ZrSSe, nanosheet; PBE; average in-plane Young's modulus Y2D 68.73 N/m
TaNbSe2S2I4, nanosheet, +1.5% uniaxial strain in its plane, at right angles to a shortest lattice vector; PET-OMAD-S (machine-learned potential); ΔE vs. the undeformed cell 0.965 meV atom⁻¹; uniaxial stress as force per unit width (positive for tension) 0.512 N/m
rhombohedral YAlO3 (yttrium monoaluminate) (space group R-3c, #167); PBEsol (remark: doubtful); lowest optical phonon frequency at Γ (imaginary shown as negative) 12.58 cm⁻¹
trigonal Sn3SSe5 (space group P3m1, #156); PBE; hole effective mass mh* harmonically averaged over directions 0.602 m₀
monoclinic RbHS (rubidium bisulfide) (space group P21/m, #11), on the lattice of KHS; PBEsol; average nearest-neighbor distance 1.876 Å; Rb-site bond length averaged over the 10 nearest neighbours 3.161 Å
orthorhombic Cd2ZnS3 (cadmium zinc sulfide) (space group Imm2, #44), at 3 GPa; LDA; calculated min. direct gap 1.104 eV
orthorhombic SrCaH4 (strontium calcium hydride) (space group Pmn21, #31); PBEsol; B0 44 GPa
monoclinic TiSiO4 (titanium orthosilicate) (space group P2, #3); rigid-ion Morse (force field); volume 15.5 Å³ per atom
cubic PtNiSi (platinum nickel silicide) (space group F-43m, #216), at 5 GPa; AM05; N(E) within ~0.2 eV of EF 0.582 states/eV per atom; mean magnitude of the group velocity on the Fermi surface 6.886 10⁵ m/s
hexagonal intermetallic TiMoCo4 (space group P-6m2, #187); LDA; N(E) within ~0.4 eV of EF 1.581 states/eV per atom; spin polarisation near the Fermi level -2.55 %; largest on-site spin moment 0.624 Bohr magnetons
NbTaN2 (space group P-3m1); LDA; N(E) within ~0.2 eV of EF 0.260 states/eV per atom; mean magnitude of the group velocity on the Fermi surface 4.743 10⁵ m/s
rhombohedral V2IrNiSi2 (vanadium iridium nickel silicide) (space group R3m, #160); PBEsol; E_f -0.47 eV/atom
rhombohedral Mg5Zn3O8 (magnesium zinc oxide) (space group R3m, #160), -2.25% biaxial strain in the (0001) plane, other dimensions held; PBEsol; ΔE vs. the undeformed cell 13.05 meV atom⁻¹; avg. in-plane stress (+ = tension) -10.28 GPa
NbReS4 (niobium rhenium sulfide), nanosheet; PBE; hole effective mass mh* harmonically averaged over directions 2.333 m₀
tetragonal lead(II) titanate; PBEsol (remark: without LO-TO splitting); highest optical phonon frequency at Γ 653 cm⁻¹; vs measured: highest zone-centre phonon = 794 cm⁻¹ (tetragonal, single crystal, A1(LO3) mode, Raman)
hexagonal CrS (chromous sulfide) (space group P63/mmc, #194); revTPSS; volume 14.0 Å³ per atom; vs measured: volume = 14.81 Å³/atom (diffraction)